{"formula": "cubic Ni2GeO4", "sg": "#227", "case": "at 2.5 GPa", "xc": "HSE06", "largest spin moment on one atom [μB]": 1.709, "median energy of the optical transitions [eV]": 11.48, "measured": "Ni2GeO4 (cubic, Fd-3m) at ambient pressure: ordered moment = 2.2 μB (for Ni, 4.2 K)"}
{"formula": "monoclinic Mn2CrBr6", "sg": "#12", "xc": "HSE06", "largest spin moment on one atom [μB]": 4.546}
{"formula": "trigonal CrNaSe2", "sg": "#164", "case": "at 1.5 GPa", "xc": "r2SCAN+SOC", "largest spin moment on one atom [μB]": 3.113, "largest orbital moment on one atom, in size [μB]": 0.004, "measured": "CrNaSe2 (R-3m) at ambient pressure: ordered moment = 2.36 μB (for Cr, powder neutron diffraction)"}
{"formula": "rhodochrosite (MnCO3)", "sg": "R-3c", "xc": "LDA+U", "largest spin moment on one atom [μB]": 4.506, "measured": "ordered moment = 5 μB (calcite, for Mn)"}
{"formula": "orthorhombic TaFePb2O6", "sg": "#25", "case": "ε = +2% along [001], all other strain components zero", "xc": "r2SCAN", "remark": "not the ground state", "largest spin moment on one atom [μB]": 4.111, "measured": "unstrained TaFePb2O6 (alloy, R3m): ordered moment = 3.08 μB (for Fe, 10 K, neutron powder diffraction)"}
{"formula": "trigonal MoMn2S2Se4", "sg": "#156", "xc": "HSEsol", "largest spin moment on one atom [μB]": 3.741}
{"formula": "tetragonal MnS", "sg": "#136", "case": "at 2.5 GPa", "xc": "HSE06", "largest spin moment on one atom [μB]": 4.207, "measured": "MnS (α, Fm-3m) at ambient pressure: ordered moment = 5 μB (for Mn, low temperature, neutron diffraction)"}
{"formula": "CrAs2", "sg": "Pnn2", "case": "at 2.5 GPa", "xc": "HSE06", "largest spin moment on one atom [μB]": 2.941}
{"formula": "trigonal ReF6", "sg": "#162", "xc": "LDA", "largest spin moment on one atom [μB]": 0.689}
{"formula": "tetragonal Pd5MnMg4", "sg": "#123", "xc": "PBEsol+SOC", "remark": "not the ground state", "largest spin moment on one atom [μB]": 3.881, "largest orbital moment on one atom, in size [μB]": 0.016}
{"formula": "trigonal MnCaNa2P2O8", "sg": "#164", "xc": "r2SCAN", "largest spin moment on one atom [μB]": 4.555}
{"formula": "tetragonal AuMnAgAsTe4", "sg": "#82", "xc": "HSE06", "largest spin moment on one atom [μB]": 4.386}
{"formula": "cubic CrUBa2O6", "sg": "#225", "xc": "PBEsol", "largest spin moment on one atom [μB]": 2.630}
{"formula": "monoclinic SmS2", "sg": "#14", "xc": "HSE06", "largest spin moment on one atom [μB]": 4.945}
{"formula": "orthorhombic RuTiZrBa3O9", "sg": "#38", "xc": "HISS", "largest spin moment on one atom [μB]": 1.387}
{"formula": "LiGaMn2O6", "sg": "R3", "case": "spins ferromagnetic", "xc": "LDA+U", "largest spin moment on one atom [μB]": 3.078}